formula & symmetry & system & theory & mean atomic volume [A^3/atom] & experiment \\
\hline
Sn$_{2}$Zr & I4/mcm & - & DFT (PBEsol) & 25 & - \\
AuNbTi & P4/nmm & - & r²SCAN+SOC & 17 & - \\
Mo$_{2}$P$_{3}$ & P$\bar{6}$m2 & biaxially strained by +0.75% in the (0001) plane & PET-MAD-S 1.6 (machine-learned potential) & 16 & - \\
PdTe & Cmcm & - & DFT (PBEsol) & 21 & PdTe (P63/mmc): volume 21.17 Å³/atom (diffraction) \\
Hf2TaNbC4 & P2/m & - & OFR2 & 12 & - \\
Ge3Si3C2 & R3m & - & HSE03 & 16 & - \\
ZrSc$_{2}$N$_{3}$ & P$\bar{3}$m1 & - & DFT (PBEsol) & 11 & - \\
CaBa$_{3}$Te$_{4}$ & Cmmm & biaxially strained by -2% in the (001) plane & DFT (PBEsol) & 38 & - \\
MgPtCuIn & F-43m & - & rSCAN & 16 & - \\
Cu$_{7}$Si & Fm$\bar{3}$m & - & vdW-DF-cx & 12 & - \\
rhombohedral graphite (C) & - & biaxially strained by -1.6% in the (0001) plane & r²SCAN+rVV10 & 8 & unstrained C (R-3m): volume 8.74 Å³/atom (diffraction) \\
Ag$_{2}$CaTe$_{2}$ & P$\bar{3}$m1 & - & PET-OMAD-S (machine-learned potential) & 26 & - \\
Al$_{4}$Ir$_{5}$RuMo$_{2}$ & I4/mmm & +0.8% strain applied along the [100] axis & DFT (PBEsol) & 14 & - \\
GeSiC & Imm2 & -1.5% uniaxial strain along [100] & WC & 14 & - \\
Pd3PtAg2S6 & P-3m1 & - & PET-OMat-S (machine-learned potential) & 19 & - \\
delafossite PdCoO2 & R-3m & -1.6% biaxial strain in the (10-10) plane & HSE06 hybrid DFT & 10 & - \\
ScCaB$_{4}$ & P6/mmm & - & DFT (PBEsol) & 11 & - \\
Zn2Ga2O5 & R3m & -3% biaxial strain in the (10-10) plane & r2SCAN meta-GGA & 11 & - \\
AlSr$_{2}$BaO & P4/mmm & - & r2SCAN meta-GGA & 29 & - \\
alpha-Bi$_{2}$SeO$_{5}$ & Aem2 & biaxially strained by +4.5% in the (001) plane & rVV10 & 18 & unstrained Bi2SeO5 (Aem2): volume 15.91 Å³/atom (293 K, diffraction) \\
Ca2MgTeO6 & C2/m & - & SevenNet-0+D3(BJ) (machine-learned potential) & 12 & - \\
Hg$_{2}$Cd$_{4}$S$_{4}$TeSe & P1 & biaxially strained by +3% in the (001) plane & DFT-LDA & 27 & - \\
Rh$_{3}$Cu & I4/mmm & - & optB88-vdW & 14 & - \\
ScPt2Cd & Fmmm & - & r2SCAN meta-GGA & 17 & - \\